Calculated properties

Compound	Symmetry	Theory	Result	lab value
Ti2NiRu	P4/mmm	r²SCAN	minimum titanium–nickel bond distance d_min 2.63 Å; minimum titanium–ruthenium bond distance d_min 2.63 Å	-
Fe6Ga	R-3m	r²SCAN	L* value 78; CIE 1976 a* coordinate 1; yellowness (b*) 4; C* value in CIELAB color space 4	-
O1 Se4 Sr5	I4, no. 79	r²SCAN	r²SCAN energy gap without spin-orbit interaction 2.83 eV	-
B2 Ca1 Se6	Cmce, no. 64	r²SCAN+rVV10 shifted to the HSE06 gap	calculated E_onset − Eg 0.39 eV; energy at which direct absorption first reaches 10 per micrometre 2.97 eV; absorption coefficient at 589 nm from direct transitions 0.00 per μm; ideal solar conversion efficiency of a 0.5 micron thick PV cell without phonon-assisted absorption 10.6 %	-
intermetallic V6FeNi	Pm-3, no. 200	r²SCAN	per-atom electron population of the occupied V(3d) states 4.0; V 3d-band center vs. EF (occupied states) -1.82 eV; per-atom electron population of the occupied Fe(3d) states 6.8; Fe 3d-band center vs. EF (occupied states) -2.24 eV; per-atom electron population of the occupied Ni(3d) states 8.7; Ni 3d-band center vs. EF (occupied states) -2.81 eV	-
intermetallic Ta2NbAu	Cmmm, no. 65	r²SCAN	formation energy from the elements -0.06 eV atom⁻¹	-
Cs2 Ga1 H3 O14 P4	P2_1/c, no. 14	r²SCAN	cell volume per atom 14.2 A^3/atom	volume 14.11 Å³/atom (diffraction)
intermetallic MnNiPtIn	F-43m, no. 216	r²SCAN	abs(m_spin) on Mn (SOC) 4.03 Bohr magnetons; abs(m_spin) on Ni (SOC) 0.53 Bohr magnetons; abs(m_spin) on Pt (SOC) 0.20 Bohr magnetons; total spin mag. moment incl. SO coupling 4.74 μB per formula unit	-
intermetallic RhPt9Cu2	P4/mmm, no. 123	r²SCAN	⟨q_Bader⟩(Rh) 0.33 e; ⟨q_Bader⟩(Pt) -0.15 e; ⟨q_Bader⟩(Cu) 0.49 e	-
rhombohedral silver bismuth diselenide	-	r²SCAN	band gap pressure coefficient -13.8 meV/GPa; calculated band gap volume deformation potential 0.84 eV; calculated rate of change of the minimum vertical gap with the natural logarithm of volume 0.43 eV; hydrostatic bulk modulus 61.0 GPa	-
intermetallic Ti4Pd3Zn2	P-3m1, no. 164	r²SCAN	unscreened free-electron (Drude) plasma energy 2.62 eV; lowest principal unscreened plasma frequency 2.33 eV; energy of the lowest plasmon mode 13.42 eV; plasmonic quality factor −ε1/ε2 at 633 nm 0.14; absorptance averaged over the solar spectrum in the opaque limit 43 %; fraction of daylight transmitted by a 10-nm-thick film 27 %	-
intermetallic CaLa	Pmmn, no. 59	r²SCAN	mean Ca Bader volume 23.3 Å³; mean La Bader volume 57.0 Å³	-
intermetallic PtAg	Pmmn, no. 59	r²SCAN	formation energy from the elements -0.04 eV atom⁻¹	-
intermetallic TiCuZnSn	Pmmm, no. 47	r²SCAN	cell volume per atom 15.9 A^3/atom	-
In3Ga4	I4/mmm	r²SCAN	cell volume per atom 21.6 A^3/atom	-
intermetallic LaMgCuSn2	I-4m2, no. 119	r²SCAN	ρ 6.40 g/cm3	-
copper nickel zirconium oxide Cu3Ni4ZrO12	Im-3, no. 204	HSE	calculated Eg 0.00 eV	-
C7H8ClNOZn	P2_12_12_1, no. 19	r²SCAN+rVV10 shifted to the HSE06 gap	a-axis refractive index at 589 nm 1.69; index of refraction for b-polarized light (589 nm) 1.82; c-axis refractive index at 589 nm 1.70	-
tantalum sulfide Ta3S2	I4/mmm, no. 139	r²SCAN+rVV10	energy width ΔE of the hyperbolic window 0.00 eV; mean imaginary part of the interband dielectric function from 800 to 2500 nm 36	-
lanthanum diarsenide	P2_1/c, no. 14	r²SCAN+rVV10 shifted to the HSE06 gap	refractive index at 589 nm in a direction 31° from the a axis 4.11; n(589 nm) at 47° from c 4.44; index of refraction for b-polarized light (589 nm) 4.70	-
La3CoIn	R-3c	r²SCAN	Re εr at 633 nm wavelength 0.12; dielectric loss factor ε″ at 633 nm wavelength 17	-
YSc2MgC	P4/mmm	r²SCAN	minimum scandium–carbon bond distance d_min 2.30 Å; minimum yttrium–carbon bond distance d_min 2.52 Å; minimum yttrium–magnesium bond distance d_min 3.25 Å	-
Cs2 Li2 O4 Si1	P-1, no. 2	r²SCAN	hole effective mass along a direction 19° from [10−1] 3.4 mₑ; hole effective mass along a direction 12° from [101] 4.5 mₑ; effective hole mass along a direction 7 degrees from the crystallographic b axis 26 mₑ	-
yttrium hafnium silicide Y2Hf3Si4	P2_1/c, no. 14	r²SCAN	free-carrier plasma frequency 2.17 eV; square root of the mean-square Fermi velocity 2.38 ×10⁵ m/s; product of resistivity and mean free path 26.8 ×10⁻¹⁶ Ω m²; min. plasma freq. 1.98 eV; largest intraband plasma frequency 2.27 eV; resistivity × MFP along the best axis 24.7 ×10⁻¹⁶ Ω m²	-